Simulation summary

* La5Si5I3 (space group C2/m), -1% isotropic strain within the (001) plane: GGA-PBEsol a 23.60 Å, b-axis lattice constant 4.156 Å, c-axis lattice parameter 15.79 Å, calculated density 5.560 g/cm3, average nearest-neighbour interatomic distance 2.844 Å, shortest Si nearest-neighbour distance 2.354 Å
* cesium manganese triiodide (CsMnI3) (space group P6_3/mmc), +3% isotropic strain within the (0001) plane: r²SCAN a 8.534 Å, c-axis lattice parameter 6.894 Å, calculated density 4.342 g/cm3, average nearest-neighbour interatomic distance 3.188 Å, shortest Mn nearest-neighbour distance 2.918 Å, longest Mn–neighbour distance in the first coordination sphere 2.918 Å [experiment: unstrained CsMnI3 (P63/mmc): a = 8.19, c = 6.958 Å (diffraction)]
* Cd2Zn3S4Se (space group R3m), -3.6% biaxial strain in the (0001) plane: GGA-PBEsol a 3.790 Å, c-axis lattice parameter 50.44 Å, calculated density 4.986 g/cm3, average nearest-neighbour interatomic distance 2.366 Å, shortest S nearest-neighbour distance 2.298 Å, longest S–neighbour distance in the first coordination sphere 2.483 Å
* Ag4CuInSn2 (space group Pm): r²SCAN a 5.829 Å, b-axis lattice constant 4.551 Å, c-axis lattice parameter 5.877 Å, calculated density 9.023 g/cm3, average nearest-neighbour interatomic distance 2.778 Å, lattice parameter β (conventional cell) 90.55 degrees